First-principles data

Formula, Symmetry, System, measured, Theory, Remark, Result
triclinic Ge₃SbO₄F₃, P1, -, -, GW (G0W0@HSE06), -, computed Eg^dir 5.170 eV
C14H8S2, P21/c, -, "optical gap = 3.25 eV (powder, absorption edge in diffuse reflectance)", HSE06+D3, -, computed Eg^dir 3.485 eV
Cd2ZnS2Se, P3m1, -, -, HSE06@PBE, -, computed Eg^dir 1.572 eV
orthorhombic Hf₂SiGeO₈, Cmmm, -, -, GW (G0W0@r2SCAN), -, computed Eg^dir 3.768 eV
monoclinic MgSn₅S₆, C2/m, -, -, hybrid DFT (HSE06), -, computed Eg^dir 0.720 eV
ZnHg4S2Se3, Imm2, -, -, hybrid DFT (HSE06), -, computed Eg^dir 0.373 eV
orthorhombic PbTi₂SnO₆, Amm2, -, -, DD-r2SCANH, -, computed Eg^dir 2.902 eV
rhombohedral Bi₃AsS₂Te₄, R3m, fixed Bi₃SbS₂Te₄ cell, -, r2SCAN+D3(BJ), -, computed Eg^dir 0.447 eV
gamma-InSe, R3m, -, smallest direct gap = 1.35 eV (rhombohedral), GW (G0W0@HSE06), -, computed Eg^dir 1.481 eV
monoclinic RbSc₅Te₈, C2/m, uniaxial strain ε = +1% along [100], -, hybrid DFT (HSE06), -, computed Eg^dir 1.296 eV
cubic cesium silicofluoride, Fm3̄m, -, -, HSE06@PBE, -, computed Eg^dir 9.493 eV
wurtzite beryllium monoxide, P6₃mc, uniaxial strain ε = -2.4% along [11̄00], unstrained BeO (P63mc): band gap = 10.6 eV, DFT (r2SCAN), -, computed Eg^dir 8.586 eV
CaHfN2, Pmmn, -, -, hybrid DFT (HSE06), -, computed Eg^dir 2.826 eV
monoclinic C₉H₉ClO₃, P2₁, at 2 gigapascals, -, RS-DDH, -, computed Eg^dir 5.666 eV
cubic sodium tetraselenoantimonate, -, at 1.5 gigapascals, -, HSE06@PBE, -, computed Eg^dir 1.694 eV
cubic Sc₂GeS₄, Fd3̄m, fixed Sc₂GeSe₄ cell, -, mBJ, -, computed Eg^dir 1.856 eV
trigonal cadmium monosulfide, P3m1, -, "CdS (wurtzite, P63mc): band gap = 2.42 eV (at Γ)", DFT (LDA), -, computed Eg^dir 0.839 eV
ScGeBiTe₄, -, "sheet, in-plane εxx = εyy = +3%", -, evGW0@r2SCAN, -, computed Eg^dir 1.347 eV
triclinic C₄H₄GaI₃N₂, P1̄, -1.2% (010) biaxial strain, -, HSE06+D3(BJ), -, computed Eg^dir 3.322 eV
tetragonal GeBi₂Te₄, I4̄m2, -, GeBi2Te4 (R-3m): band gap = 0.2 eV, HISS, -, computed Eg^dir 0.202 eV
orthorhombic hafnium germanate, Cmmm, -1.2% (100) biaxial strain, -, r2SCANh, -, computed Eg^dir 3.255 eV; median optical transition energy 11.53 eV
tetragonal La₂Hf₂O₅Se₂, I4/mmm, "under biaxial strain of +1.5% in the (001) plane, other dimensions fixed", -, HSE03, -, computed Eg^dir 2.780 eV
monoclinic ZnN₆, C2, +2.4% (010) biaxial strain, -, r2SCAN0, -, computed Eg^dir 6.043 eV
orthorhombic SbNO, I2₁2₁2₁, uniaxial strain ε = -3% along [001], -, DFT (PBEsol), -, computed Eg^dir 1.333 eV
rhombohedral Mg₄ZnSeTe₄, R3m, -, -, hybrid DFT (HSE06), -, computed Eg^dir 2.446 eV
orthorhombic GaScBi₂, Ama2, fixed GaAlBi₂ cell, -, hybrid DFT (HSE06), -, computed Eg^dir 0.804 eV
triclinic GaSeS, P1̄, -, -, HSE06+D3, doubtful, computed Eg^dir 1.986 eV; G_VRH 12.82 GPa; isotropic Young's modulus in the Voigt–Reuss–Hill (VRH) scheme 31.02 GPa; isotropic Poisson ratio (VRH) 0.209
monoclinic carbon dioxide, C2/c, at 6 gigapascals, -, HSE06+D3(BJ), -, computed Eg^dir 8.880 eV; direction-averaged hole mass mh (harmonic mean) 2.350 m_0
monoclinic elemental sulfur, P2₁/c, uniaxial strain ε = -2.4% along [001], -, HSE06+D3, -, computed Eg^dir 3.590 eV; total energy per atom referenced to zero strain 0.483 meV per atom; stress along the uniaxial loading direction (positive for tension) -0.153 GPa
tetragonal Au₂Bi₂O₂SSe, P4mm, -, -, GW (G0W0@r2SCAN), -, computed Eg^dir 0.885 eV
cubic cesium hexaiodoplatinate(IV), Fm3̄m, -, "band gap = 1.3 eV (powder, experimental gap)", DFT (LDA), -, computed Eg^dir 0.450 eV
rhombohedral lead(II) zirconate, R3̄, uniaxial strain ε = +1.5% along [0001], -, hybrid DFT (HSE06), doubtful: it relaxed to a cell whose proportions differ from the given one's by over 8%, computed Eg^dir 4.908 eV; direction-averaged hole mass mh (harmonic mean) 0.684 m_0; total energy per atom referenced to zero strain 0.303 meV per atom; stress along the uniaxial loading direction (positive for tension) 0.079 GPa